We ran LDA on the (110) surface of L10 PtZn (space group P4/mmm) (8.1 Å film) (remark: doubtful) and found that its density of states within about 0.2 eV of the Fermi level is 0.285 states/eV per atom.
We ran vdW-DF-cx on Cl substituting for N (next to 6 Ti) in HfTi2N3 (space group P-3m1) (1 in 12) and found that its density of states within about 0.4 eV of the Fermi level is 0.404 states/eV per atom.
We ran PBE+D3(BJ) on a P substitutional on Se (P(Se)) (site 3 of 4) in trigonal GaInSe2 (space group P3m1) (dopant: P, 25%) and found that its lattice constant a is 3.908 Å, its lattice constant c is 15.53 Å, its mean distance from the doped site to its 3 nearest neighbours is 2.336 Å and its change in volume per atom is -4.100 %.
Experiment gives HfO2 (P21/c) a smallest direct gap of 5.61 eV (monoclinic, powder, 300 K, diffuse reflectance). We ran RPBE on monoclinic HfO2 (space group P21/c) and found that its computed smallest direct gap is 4.359 eV.
When rhombohedral TiSiC2 (space group R3m) is calculated with r2SCAN, the computed widest gap near the Fermi level is 1.581 eV and the computed gap between filled and empty levels is 1.581 eV.
We ran PBE on the (100) face of orthorhombic RhGe (space group Pnma) (slab thickness = 5.7 Å) (remark: doubtful: it includes the strain energy of another functional's geometry) and found that its surface energy is 1.89 J/m².
We ran PBEsol on Mo substituting for Ta (site 2 of 2) in ZrTa4C5 (space group C2/m) (1 in 12) and found that its substitution energy is 1.50 eV.
In experiments on ZnTe (cubic), the ionisation energy is 5.76 eV (298 K, photoelectric threshold). When the (11-20) surface of ZnTe (space group P6422) (7.8 Å film) is calculated with PBEsol, the ionization potential is 4.39 eV.
We ran SevenNet-0 (machine-learned potential) on orthorhombic AsVO4 (space group Cmcm) and found that its volume is 12.5 Å³ per atom.
When the (001) face of K2NiF4-type SnBa2O4 (slab thickness = 19.8 Å) is calculated with revTPSS (remark: doubtful: it includes the strain energy of another functional's geometry), the surface energy is 0.42 J/m².
We ran LDA on W2SnS6 (space group P3m1) and found that its density of states within about 0.4 eV of the Fermi level is 0.111 states/eV per atom.
We ran PBE on a neutral missing Ti atom (v(Ti)) (site 1 of 2) in orthorhombic Ti2SiGe (space group Pmmm) (32-site supercell, all Δμ = 0 relative to the elemental phases) and found that its formation energy is 1.89 eV.
When the (010) surface of Na6ZnSn2 (space group C2/m) (8.2 Å film) is calculated with r2SCAN, the surface energy is 0.47 J/m².
In the lab, NiGe (Pnma) shows a = 5.4, b = 3.45, c = 5.85 Å (powder, X-ray diffraction, on the paper's own axes). When orthorhombic NiGe (space group Pnma) is calculated with PBEsol, the lattice constant a is 5.307 Å, the lattice constant b is 3.452 Å, the lattice constant c is 5.728 Å, the density is 8.311 g/cm³, the mean distance to the nearest neighbour is 2.324 Å and the shortest distance between two atoms is 2.324 Å.
We ran rVV10 on a 2D sheet of alpha-SnS (space group Pnma) (3 ML) and found that its mean distance to the nearest neighbour is 2.658 Å, its height between the outermost atoms is 14.43 Å and its mean spacing of the layers is 5.758 Å.
When LiGaSSe (space group Pmn21) is calculated with BLYP, the computed band gap is 0.74 eV.